When ordered ZnIn0.5Al1.5Se4 [C2] is calculated with r2SCAN+rVV10, the net magnetic moment is 0.00 μB per atom.

When Ge2MgTe3 [P-3m1] is calculated with r2SCAN+rVV10, the density is 5.79 g/cm³, the energy above competing phases is 71 meV/atom and the cohesive energy is 3.23 eV/atom.

We ran r²SCAN on MnWZr(211) surface [Imma] and found that its surface energy is 2.57 J/m².

We ran learned potential, on a structure that it relaxed and DFT didn't on the (110) surface of zinc-blende InP [F-43m] and found that its adsorption energy of O by a learned potential, on a structure that it relaxed and DFT didn't is 1.02 eV, its adsorption energy of S by a learned potential, on a structure that it relaxed and DFT didn't is 0.20 eV and its adsorption energy of O less that of S by a learned potential, on a structure that it relaxed and DFT didn't is 0.82 eV.

When Ba4GeO3 [Cmcm] is calculated with r²SCAN, the volume is 24.3 Å³ per atom.

When Ac2ZnO4 [P42/ncm] is calculated with r²SCAN, the density is 9.22 g/cm³, the energy above competing phases is 21 meV/atom and the cohesive energy is 5.84 eV/atom.

We ran r²SCAN on Al4O8Si [C2/m] and found that its net magnetic moment is 0.00 μB per atom.

When AgCs2S4V [Fddd] is calculated with r²SCAN, the volume is 31.2 Å³ per atom. In the lab, it shows a volume of 30.87 Å³/atom (diffraction).

When Cu6O8Pt [C2/m] is calculated with r²SCAN, the formation energy is -0.69 eV per atom.

When C18Nb13Yb6 [R-3] is calculated with r²SCAN, the volume is 12.4 Å³ per atom.

When SnO(SO4) [P4122] is calculated with HSE, the formation energy is -1.38 eV per atom.

We ran r2SCAN+rVV10 on FFeN70W4(101) surface [P1] (remark: perhaps lowered by a distortion) and found that its surface energy is 0.22 J/m².

We ran r2SCAN+rVV10 on BrCd2HS2 [P21/m] and found that its volume is 24.3 Å³ per atom.

We ran HSE on ordered BaZr0.75Ti0.25O3 [I4mm] and found that its density is 6.21 g/cm³ and its energy above competing phases is 10 meV/atom.

We ran r²SCAN on As2NiO4 [P42/mbc] and found that its density is 4.74 g/cm³, its energy above competing phases is -35 meV/atom and its cohesive energy is 4.38 eV/atom.

When rutile tin(IV) oxide(210) surface is calculated with r²SCAN, the surface energy is 1.61 J/m².

When C3NTi4 [R-3m] is calculated with r²SCAN, the volume is 10.0 Å³ per atom.

When Ac16Ga8AsN23 [P2] is calculated with r2SCAN+rVV10, the formation energy is -1.18 eV per atom.

When MoNb2O8 [Cm] is calculated with r²SCAN, the net magnetic moment is 0.00 μB per atom.

We ran r2SCAN+rVV10 on B4BiTaTi2 [Pmmn] and found that its net magnetic moment is 0.00 μB per atom.

We ran r²SCAN on ordered ZnSn0.5Si0.5As2(101) surface [I-4] (remark: may be polar) and found that its surface energy is 0.84 J/m².

We ran r²SCAN on Zr3Re2Si3C [P63/mcm] and found that its volume is 14.9 Å³ per atom.

We ran r²SCAN on CdHf4N3Zn [P3m1] and found that its density is 12.00 g/cm³, its energy above competing phases is 81 meV/atom, its cohesive energy is 5.98 eV/atom and its states at Fermi level is 0.35 per eV per atom.

When Cd14GeTe16(107) surface [I-42m] is calculated with r2SCAN+rVV10, the ionization potential is 5.45 eV.

We ran r²SCAN on AuInS4Zn2(10-14) surface [R-3m] and found that its ionization potential is 5.91 eV.

We ran r²SCAN on scandium(II) oxide [Fm-3m] and found that its formation energy is -3.12 eV per atom.

We ran GGA-PBEsol on AgBr8C4Hf8(0001) surface [P-3m1] and found that its surface energy is 0.09 J/m².

We ran r²SCAN on Nb20Co3Pt6Al [Pm] and found that its density is 10.83 g/cm³, its energy above competing phases is 35 meV/atom, its cohesive energy is 6.42 eV/atom and its states at Fermi level is 0.77 per eV per atom.

We ran r2SCAN+rVV10 on BiClS13Ti6(0001) surface [R3] and found that its surface energy is 0.10 J/m².

When HHf4N4Ta(001) surface [I4/m] is calculated with GGA-PBEsol, the work function is 2.98 eV.

When CsThIr4Ge4 [P4/mmm] is calculated with r²SCAN (remark: the magnetic order is undecided), the largest atomic moment is 0.12 μB, the magnetisation is 0.04 T and the size of the spin polarisation at Fermi level is 22 %.

When the (10-12) surface of Hf3Ta2Si3 [P63/mcm] is calculated with r²SCAN, the surface energy is 2.38 J/m².